First-principles data

According to r²SCAN, the point defect Zr(Sc) in half-Heusler PtSbSc in F4̄3m (substitution level 1/16) has a lattice constant a of 6.357 Å, a mean distance from the doped site to its 4 nearest neighbours of 2.724 Å and a change in volume per atom of 0.202 %.
At the GGA-PBEsol level, CSi₅ in Imm2 shows a lattice constant a of 3.541 Å, a lattice constant b of 10.82 Å and a lattice constant c of 5.092 Å.
At the r²SCAN level, CrFeO₃ in R3̄ shows a lattice constant a of 5.008 Å and a lattice constant c of 13.59 Å.
According to GGA-PBEsol, Nb2CO in R-3m has a lattice constant a of 3.154 Å and a lattice constant c of 15.61 Å.
At the GGA-PBEsol level, the point defect Zn(Al) in ordered Ga₀.₅Al₀.₅Sb in R3m (substitution level 1/7) shows a lattice constant a of 4.318 Å, a lattice constant c of 21.32 Å, a mean distance from the doped site to its 4 nearest neighbours of 2.603 Å and a change in volume per atom of -0.588 %.
According to GGA-PBEsol, Sb substituting for Bi in Au2Bi in Fd-3m (1 in 8) has a lattice constant a of 7.930 Å, a mean distance from the doped site to its 16 nearest neighbours of 3.314 Å and a change in volume per atom of -0.361 %.
According to r²SCAN, the point defect Cs(K) in ordered K₀.₅Rb₀.₅H in P4/mmm (substitution level 1/8) has a lattice constant a of 4.164 Å, a lattice constant c of 5.888 Å, a mean distance from the doped site to its 6 nearest neighbours of 3.103 Å and a change in volume per atom of 2.277 %.
According to GGA-PBEsol, CuORb in I4/mmm has a lattice constant a of 9.379 Å and a lattice constant c of 5.768 Å. When CuORb (I4/mmm) is measured, a = 9.541, c = 5.812 Å (diffraction).
According to GGA-PBEsol, Cd substituting for In in chalcopyrite CuInSe2 in I-42d (1 in 8) has a lattice constant a of 5.745 Å, a lattice constant c of 11.65 Å, a mean distance from the doped site to its 4 nearest neighbours of 2.619 Å and a change in volume per atom of -0.330 %.
According to GGA-PBE, Ba substituting for La in LaIn3 in Pm-3m (1 in 8) has a lattice constant a of 4.828 Å, a mean distance from the doped site to its 12 nearest neighbours of 3.459 Å and a change in volume per atom of 1.706 %.
According to GGA-PBEsol, the point defect In(Sn) in cadmium tin arsenide in R3̄m (substitution level 1/7) has a lattice constant a of 3.979 Å, a lattice constant c of 19.52 Å, a mean distance from the doped site to its 6 nearest neighbours of 2.819 Å and a change in volume per atom of -0.170 %.
According to GGA-PBE, Al₂BaP₂ in P6₃/mmc has a lattice constant a of 3.973 Å and a lattice constant c of 17.90 Å.